Computed values

Calculations on Sn2GeSi (P-4m2, No. 115) with PW91 yield a calculated E_g of 0.00 eV. With PBE+D3(BJ), we obtain for SnGe3Si2N8 (Pm, No. 6) ((001) in-plane biaxial strain of +1.5%) a direction-averaged hole mass m_h (harmonic mean) of 1.845 m_0, a strain energy E_s of 4.410 meV per atom and a mean in-plane normal stress in the tension-positive convention of 3.733 GPa. With PBE, we obtain for Y2ScInN4 (C2/m) (+2% biaxial strain in the (100) plane) a static dielectric constant of 71.2. Calculations on ZrTaCSi (R3m) with PBE yield a density of states within about 0.2 eV of the Fermi energy of 0.640 states/eV per atom and a Fermi-surface average of v_F of 4.071 10⁵ m/s. Calculations on a 2D form of ferrous selenide with PBEsol (remark: doubtful) yield a work function φ of 4.40 eV. With PET-MAD-S 1.6 (machine-learned potential), we obtain for SnPb (P63/mmc, No. 194) an average volume per atom of 32.5 Å³ per atom. Calculations on MnN2O6 (Pa-3, No. 205) (-1% strain applied along the [111] axis) with PBEsol (remark: doubtful) yield a conduction-band effective mass of 2.04 m_0. With PET-OMat-S (machine-learned potential), we obtain for Ni3Co3Fe2 (P4mm, No. 99) a Hill shear modulus of 86.15 GPa, a Hill Young's modulus E_H of 221.6 GPa, an elastic stiffness coefficient c11 of 231.7 GPa, an elastic stiffness coefficient c12 of 147.2 GPa, an elastic stiffness coefficient c13 of 139.5 GPa and an elastic stiffness coefficient c33 of 237.3 GPa. With r2SCAN, we obtain for TiZrBa2O6 (Fm-3m, No. 225) ((110) in-plane biaxial strain of +1.6%) a lowest Γ-point phonon frequency excluding acoustic modes (imaginary reported as negative) of -96.35 cm^-1, a ⟨ε_∞⟩ of 5.146 and a zero-frequency electronic refractive index (directional average) of 2.268. With r2SCAN, we obtain for B2 PtSc a density of states within about 0.2 eV of the Fermi energy of 0.550 states/eV per atom and a Fermi-surface average of v_F of 7.710 10⁵ m/s. With PBEsol, we obtain for praseodymium cuprate (I4/mmm, No. 139) (-2% strain applied along the [100] axis) (remark: doubtful: the reference from which the result counts may be unsound) a strain energy E_s of 1.447 meV per atom. Calculations on Cu6SbAsSe8 (Amm2, No. 38) ((001) in-plane biaxial strain of -0.75%) with r2SCAN yield an average volume per atom of 21.9 Å³ per atom. Calculations on MoTiS4 (P-6m2) with rev-vdW-DF2 yield a heat of formation of -1.17 eV per atom. With PET-OMat-S (machine-learned potential), we obtain for HgCdS2 (P-4m2, No. 115) an elastic stiffness coefficient c44 of 25.37 GPa, an isotropic Poisson ratio (VRH) of 0.349, a polycrystalline longitudinal elastic wave velocity v_l of 3.537 km/s, a transverse acoustic velocity v_T in polycrystalline form of 1.703 km/s and a Debye temperature (elastic) of 191.1 K. Calculations on Y3Ir2Ga2Sb2 (C2/m) with PBE (remark: doubtful: it includes the strain energy of another functional's geometry) yield a heat of formation of -0.68 eV per atom. Calculations on CuGaW2O8 (P2) with PET-MAD-S 1.6 (machine-learned potential) yield a bulk modulus B_0 of 160 GPa. Experiment gives TiH2 (fcc, Fm-3m) at ambient pressure a = 4.458 Å (X-ray diffraction) and a density of 3.752 g/cm³. Calculations on cubic titanium dihydride (at 3 gigapascals) with PBE yield a unit-cell edge length a of 4.392 Å, a volumetric mass density of 3.910 g/cc, an average nearest-neighbor distance of 1.902 Å, a shortest Ti–X distance (X in the first shell) of 1.902 Å, a maximum first-shell bond length around titanium of 1.902 Å and a relative volume change of -2.030 %. When unstrained AlN (wurtzite, P63mc) is measured, a = 3.112 Å and the density is 3.26 g/cm³ (300 K). Calculations on wurtzite aluminum nitride (+2% strain applied along the [11-20] axis) with PBE yield a unit-cell edge length a of 3.131 Å, a lattice constant c of 4.996 Å, a volumetric mass density of 3.170 g/cc, an average nearest-neighbor distance of 1.904 Å, a shortest Al–X distance (X in the first shell) of 1.904 Å and a maximum first-shell bond length around aluminum of 1.916 Å. Calculations on PdTiZr2Si4 (Pm, No. 6) with r2SCAN yield an average volume per atom of 16.2 Å³ per atom. Calculations on HgCdTe2 (P3m1, No. 156) (+2% biaxial (0001) strain at constant perpendicular cell length) with Stillinger-Weber (force field) yield a lowest Γ-point phonon frequency excluding acoustic modes (imaginary reported as negative) of 45.05 cm^-1. With PET-OMAD-S (machine-learned potential), we obtain for Sr2Zr2P3Cl3 (Amm2) (at 2 GPa) an average volume per atom of 22.4 Å³ per atom. Calculations on Ni12CoFe2Mn (R-3m, No. 166) with PET-OMat-S (machine-learned potential) yield a Hill shear modulus of 92.84 GPa, a Hill Young's modulus E_H of 236.4 GPa, an elastic stiffness coefficient c11 of 325.5 GPa, an elastic stiffness coefficient c12 of 112.1 GPa, an elastic stiffness coefficient c13 of 84.68 GPa and an elastic stiffness coefficient c33 of 350.3 GPa. With PBE, we obtain for InYGeSiO7 (P1, No. 1) ((001) in-plane biaxial strain of +1%) a conduction-band effective mass of 0.40 m_0. With PBE, we obtain for CoNi2Cu2 (I4/mmm) a magnetization M of 0.53 μ_B/atom. Calculations on Ga2InPAs2 (I-4m2) with GFN1-xTB (tight binding) yield an elastic stiffness coefficient c44 of 30.50 GPa. Calculations on CuNi (Cmmm, No. 65) with PET-OMat-S (machine-learned potential) yield a heat of formation of 0.06 eV per atom. Measurements on unstrained SiO2 (rutile (stishovite), P42/mnm) find a highest zone-centre phonon of 967 cm⁻¹ (Raman scattering). With non-SCC DFTB (tight binding), we obtain for silicon dioxide (Fd-3m, No. 227) (-2.4% strain applied along the [111] axis) (remark: without LO-TO splitting) a highest optical phonon frequency at Γ of 1304 cm^-1. Calculations on TaSiC2 (P63mc) with PBE yield a heat of formation of 0.08 eV per atom. Calculations on CoVSi (F-43m, No. 216) ((001) in-plane biaxial strain of +2%) with LDA yield a calculated E_g of 0.40 eV. With PBE, we obtain for Cs2Ag2Br5I (Fmm2) (remark: doubtful) a Hill shear modulus of 3.56 GPa, a Hill Young's modulus E_H of 9.74 GPa, an isotropic Poisson ratio (VRH) of 0.368, a polycrystalline longitudinal elastic wave velocity v_l of 1.936 km/s, a transverse acoustic velocity v_T in polycrystalline form of 0.884 km/s and a Debye temperature (elastic) of 89.21 K. With PBEsol, we obtain for Cu2LiNaTe2 (P-3m1, No. 164) a heat of formation of -0.49 eV per atom. With bond-order (force field), we obtain for Cd2SeTe (R3m) (+2% biaxial strain in the (0001) plane, other dimensions held) a strain energy E_s of 7.854 meV per atom and a mean in-plane normal stress in the tension-positive convention of 1.937 GPa.